Simulation summary

| Formula | Space group | System | experiment | Theory | Remark | Result |
|---|---|---|---|---|---|---|
| IrCoGeSi | P2$_1$, monoclinic | uniaxially strained by -1.5% along [100] | - | PET-OMat-S (machine-learned potential) | - | V/N 13.3 A^3/atom |
| ordered Hf$_{0.5}$Ti$_{0.5}$O$_2$ | C2/m, monoclinic | (001) in-plane biaxial strain of +1.2% | - | DFT-PBEsol | - | largest Hf–ligand distance in the first coordination shell 2.140 Å; out-of-plane strain ε$_⊥$ for the (001) orientation -1.097 % |
| indium gallium aluminum phosphide (InGa$_2$Al$_3$P$_6$) | Cm, monoclinic | - | - | DFT-PBEsol | - | formation enthalpy -0.45 eV per atom |
| indium gallium yttrium nitride (In$_2$GaYN$_4$) | Pm, monoclinic | P = 1.5 GPa | - | DFT-r2SCAN | - | calculated lowest direct bandgap 1.112 eV |
| Cr$_2$AlB$_2$ MAB phase | - | - | - | AM05 | - | electronic density of states near the Fermi level (within about 0.2 eV) 0.497 states/eV per atom |
| NbWTi2O8 | Immm | +4.5% uniaxial strain along [100], other dimensions held | - | DFT-PBEsol | - | electronic density of states near the Fermi level (within about 0.4 eV) 0.620 states/eV per atom; strain energy per atom 24.51 meV/atom; uniaxial stress (+ tensile, − compressive) 15.99 GPa |
| yttrium lead tin oxide (Y$_2$PbSnO$_6$) | R$\bar{3}$, rhombohedral | - | - | HSEsol | - | calculated lowest direct bandgap 4.372 eV |
| Ba2TiSnO6 | P4/mmm | -2% biaxial strain in the (110) plane | - | DFT-PBE | - | V/N 13.5 A^3/atom |
| lanthanum manganese titanium oxide (La$_2$MnTiO$_6$) | Fm$\bar{3}$m, cubic | - | - | DFT-PBEsol | - | formation enthalpy -2.99 eV per atom |
| ordered Na$_2$Si$_{0.5}$Ge$_{0.5}$O$_3$ | Cm, monoclinic | P = 9 GPa | - | DFT-PBE | - | lattice parameter a 6.013 Å; b-axis length 10.50 Å; lattice constant c 4.699 Å; calculated density 3.231 g/cc; average nearest-neighbour interatomic distance 1.849 Å; shortest Na–neighbor distance in the first coordination shell 2.192 Å |
| RuNb2N3 | P-62m | - | - | DFT-PBE | - | calculated density 8.611 g/cc; average nearest-neighbour interatomic distance 2.185 Å; lattice parameter a 5.195 Å; lattice constant c 5.428 Å; ⟨d$_{NN}$⟩ (Ru site, 6-fold coordination) 2.238 Å |
| In$_5$NP$_2$As$_2$ | R3m, rhombohedral | - | - | DFT-PBE | - | formation enthalpy -0.05 eV per atom |
| H$_4$AsF | P6$_3$mc, hexagonal | - | - | DFT-PBE | without LO-TO splitting | highest phonon wavenumber at q = 0 (without LO–TO splitting) 3277 cm⁻¹ |
| YAlO$_3$ (yttrium monoaluminate) | R32, rhombohedral | - | - | HSE06@PBE | - | calculated electronic band gap 6.04 eV |
| 1T-HfSe2 | P-3m1 | -1% uniaxial strain along [11-20] | - | PBE+D3(BJ) | - | lowest optical phonon frequency at Γ (imaginary shown as negative) 98.59 cm⁻¹ |
| zirconium titanium nitride (ZrTi$_5$N$_6$) | C2/m, monoclinic | - | - | PET-OMAD-S (machine-learned potential) | - | bulk modulus K 249 GPa |
| HfTaCN | P3m1 | - | - | DFT-PBEsol | - | V/N 11.5 A^3/atom |
| cubic lanthanum aluminium oxide | - | (001) in-plane biaxial strain of +1% | unstrained LaAlO3 (Pm-3m): volume 11.11 Å³/atom (diffraction) | DFT-PBE | - | V/N 11.2 A^3/atom |
| ordered W$_{0.75}$Mo$_{0.25}$Se$_2$ | P$\bar{6}$m2, hexagonal | P = 8 GPa | - | PBE+D3(BJ) | - | direction-averaged hole mass m$_h$ (harmonic mean) 0.691 m₀ |
| ordered Si$_{0.5}$Ge$_{0.5}$ | Cm, monoclinic | - | - | PET-MAD-S 1.6 (machine-learned potential) | - | formation enthalpy 0.00 eV per atom |
| tin cadmium bismuth telluride (SnCdBi$_4$Te$_8$) | - | 2D sheet | - | DFT-PBEsol | doubtful: the gap is so narrow that the bands may be inverted | direction-averaged hole mass m$_h$ (harmonic mean) 0.602 m₀ |
| Eu$_2$Pt$_6$NiIn$_{16}$ intermetallic | Cmmm, orthorhombic | - | - | PBE+U | - | V/N 22.7 A^3/atom |
| CuAlO2 | P4mm | - | - | DFT (LDA) | - | formation enthalpy -1.54 eV per atom |
| ZrSn4S10 | P-3m1 | - | - | PBE+D3(BJ) | - | calculated electronic band gap 0.93 eV |